DFT results

Task: estimate the GGA-PBE result for cubic AlF₃ (Pm3̄m, No. 221) (optimized from Pm-3m input geometry) (remark: without LO-TO splitting).
Answer: highest phonon wavenumber at q = 0 (without LO–TO splitting) 627 cm^-1

Task: estimate the PET-OMat-S (machine-learned potential) result for hexagonal Ni₆GaSi₂ (P6̄2m, No. 189).
Answer: average volume per atom 11 Å^3/atom

Task: estimate the PET-OMat-S (machine-learned potential) result for rhombohedral KO₃Br (R3m, No. 160) (+0.8% axial strain in the [11̄00] direction).
Answer: average volume per atom 19 Å^3/atom
As measured, unstrained KO3Br (R3m) has a volume of 16.95 Å³/atom (diffraction).

Q: What does PET-OMat-S (machine-learned potential) give for CsCl-type ZnTi?
A: The formation energy per atom is -0.2 eV per atom.